First-principles data

At the PET-OMAD-S (machine-learned potential) level, the hafnium vanadium carbide HfV2C2 (Imm2) shows a volume of 11.5 Å³/atom.
At the PET-OMat-S (machine-learned potential) level, S2 Sc3 Si1 (Immm) (ε_biax = -1% in the (001) plane) shows a volume of 18.5 Å³/atom.
According to DFT-LDA, intermetallic AlYZn2 (Fm-3m) has a Poisson's ratio (Hill average) of 0.387, a longitudinal speed of sound in a polycrystal of 4.356 km/s, a transverse speed of sound in a polycrystal of 1.869 km/s and an elastic Debye temperature of 245.0 K.
According to AM05, intermetallic Cr2Fe (P-3m1) has a density of states within about 0.2 eV of the Fermi level of 1.038 states/eV per atom, a mean Fermi velocity of 3.205 10⁵ m/s, a spin polarisation near the Fermi level of 36.56 % and a largest spin moment on one atom of 1.761 μB.
At the r²SCAN level, Cu4 Pb1 S4 Se2 Si1 (Cm) (ε_biax = -2.4% in the (001) plane) shows a longest distance from S to its first shell of neighbours of 2.346 Å and a strain normal to the (001) plane of 2.103 %.
According to Stillinger-Weber (force field), Hg1 S2 Se2 Zn3 (R3m) (ε_biax = -1% in the (0001) plane) has an energy relative to the unstrained cell of 1.553 meV/atom and a mean in-plane stress, positive in tension of -1.094 GPa.
At the HSE level, the lead cobalt niobium oxide Pb2CoNbO6 (Fm-3m) (remark: doubtful: two programs disagree under PBEsol) shows a calculated band gap of 2.66 eV.
According to r²SCAN, intermetallic Ba2Pt3CuSn4 (P-4m2) (at 1 GPa) has a density of states within about 0.2 eV of the Fermi level of 0.471 states/eV per atom.
According to LAK, tetragonal CsO2 (biaxially strained by +2.4% in the (001) plane, cell otherwise fixed) has a mean Fermi velocity of 0.917 10⁵ m/s.
According to r²SCAN, intermetallic ZrCo2Al (P4/mmm) (ordered P4/mmm structure with 67% unlike-atom pairs) has a net magnetic moment of 0.28 μB/atom. Measurements on ZrCo2Al (Fm-3m) find a saturation moment per atom of 0.1975 μB.
At the OFR2 level, La2Pt3ZnSn4 (P-4m2) (+3% biaxial strain in the (001) plane) shows a calculated band gap of 0.00 eV.
At the vdW-DF-cx level, intermetallic FeIr6Al (P4/mmm) (↑↑ spin arrangement) shows a volume of 13.8 Å³/atom.
At the r²SCAN level, the strontium niobium oxide SrNb2O6 (P-31m) (ε_biax = -2.4% in the (0001) plane) shows a calculated band gap of 4.26 eV. Experiment gives unstrained SrNb2O6 (P21/c) a band gap of 4.18 eV (powder, UV-vis diffuse reflectance absorption edge).
At the GGA-PBEsol level, Bi2 O2 S1 (Pnnm) (at 3 GPa) shows a volume of 16.9 Å³/atom.
At the r2SCAN+SOC level, VMo3B4 (P-1) (remark: doubtful: it includes the strain energy of another functional's geometry) shows an energy relative to the Pm order of 5.816 meV/atom.
According to HSEsol, Ba4 Hf1 O12 Ru1 Sn2 (R-3m) has a net magnetic moment of 0.10 μB/atom.
According to WC, intermetallic Ca2Rh3Zn (R-3m) ([0001] axis strained uniaxially by -1%) has a density of states within about 0.2 eV of the Fermi level of 0.861 states/eV per atom.
According to SG4, GaAlPSb (Pmc21) has a formation energy of -0.19 eV/atom.
According to SevenNet-l3i5 (machine-learned potential), Na2 S1 Se3 Ta2 (P3m1) has a volume of 20.2 Å³/atom.
At the PET-MAD-S 1.6+D3(BJ) (machine-learned potential) level, Al2 As1 Bi1 H2 Rb2 (Pm) ([010] axis strained uniaxially by -2.4%) shows an energy relative to the unstrained cell of 2.767 meV/atom and a uniaxial stress, positive in tension of -1.438 GPa.
According to r2SCAN+D3(BJ), C1 O1 Se1 (R3m) has a hole mass (harmonic mean over directions) of 2.335 m_e.
At the WC level, the yttrium tungsten fluoride YWF6 (Fm-3m) shows a calculated band gap of 0.00 eV.
At the SevenNet-0+D3(BJ) (machine-learned potential) level, S1 Te2 Zn3 (P3m1) ([1-100] axis strained uniaxially by +0.5%) shows a volume of 25.3 Å³/atom.
At the HSE06+D3 level, Cl3 Si1 (R-3) shows a calculated band gap of 6.40 eV.